Computed values

1. orthorhombic AgPb2PaS5 [Cmc21, No. 36]: r2SCAN+rVV10 theoretical minimum direct band gap 1.38 eV, theoretical E_gap with SO coupling 1.07 eV
2. rhombohedral MnHfO3 [R-3, No. 148]: hybrid DFT (HSE06) theoretical minimum direct band gap 4.95 eV, theoretical E_gap with SO coupling 4.79 eV
3. triclinic C6H8Li2O10S2 [P-1, No. 2]: hybrid DFT (HSE06) theoretical minimum direct band gap 5.10 eV, theoretical E_gap with SO coupling 5.10 eV
4. alpha-PbO2-type manganese(II) fluoride: GW (G0W0@r2SCAN) theoretical minimum direct band gap 6.24 eV, theoretical E_gap with SO coupling 6.07 eV, spectral weight of the quasiparticle peak at the VBM 0.77, Z factor at the conduction band edge 0.86 [experimental value: MnF2 (rutile, P42/mnm): band gap 9.0 eV]
5. monoclinic C4H4N4O [P21/c, No. 14]: hybrid DFT (HSE06) theoretical minimum direct band gap 4.82 eV, theoretical E_gap with SO coupling 4.77 eV
6. rhombohedral ordered Mg0.5Cd0.5Se0.5S0.5 [R3m, No. 160]: GW (G0W0@r2SCAN) theoretical minimum direct band gap 2.88 eV, spectral weight of the quasiparticle peak at the VBM 0.78, Z factor at the conduction band edge 0.81, theoretical E_gap with SO coupling 2.77 eV, theoretical smallest direct gap including spin–orbit coupling (SOC) 2.77 eV
7. β-FeMoO4 [C2/m]: hybrid DFT (HSE06) theoretical minimum direct band gap 2.28 eV
8. tetragonal Tl4InCl5 [I4, No. 79]: hybrid DFT (HSE06) theoretical minimum direct band gap 2.83 eV, theoretical E_gap with SO coupling 2.67 eV, theoretical smallest direct gap including spin–orbit coupling (SOC) 2.67 eV
9. hexagonal NaBrF2 [P63/mmc, No. 194]: hybrid DFT (HSE06) theoretical minimum direct band gap 3.15 eV, theoretical E_gap with SO coupling 2.98 eV, theoretical smallest direct gap including spin–orbit coupling (SOC) 2.98 eV
10. rhombohedral Cu3PuSe3 [R-3, No. 148]: hybrid DFT (HSE06) theoretical minimum direct band gap 1.59 eV
11. tetragonal Ag3CuS2 [I41/a, No. 88]: DFT (r2SCAN) theoretical minimum direct band gap 1.35 eV [experimental value: Ag3CuS2 (tetragonal, I41/amd): band gap 1.05 eV (298 K, direct, approximate value)]
12. monoclinic Tl3NpTi2Te6 [C2/m, No. 12]: hybrid DFT (HSE06) theoretical minimum direct band gap 0.66 eV
13. orthorhombic Cr2NiB2 [Immm, No. 71]: hybrid DFT (HSE06) theoretical minimum direct band gap 1.16 eV
14. cubic RaHfS3 [Pm-3m, No. 221]: hybrid DFT (HSE06) theoretical minimum direct band gap 1.87 eV, theoretical E_gap with SO coupling 1.45 eV, theoretical smallest direct gap including spin–orbit coupling (SOC) 1.67 eV
15. double perovskite barium nickel tungstate: GW (G0W0@r2SCAN) theoretical minimum direct band gap 4.02 eV, theoretical E_gap with SO coupling 3.96 eV, spectral weight of the quasiparticle peak at the VBM 0.68, Z factor at the conduction band edge 0.78 [experimental value: band gap 3.2 eV (powder, UV-visible diffuse reflectance)]
16. Ba2LaFe3O8 [P4/mmm]: hybrid DFT (HSE06) theoretical minimum direct band gap 2.68 eV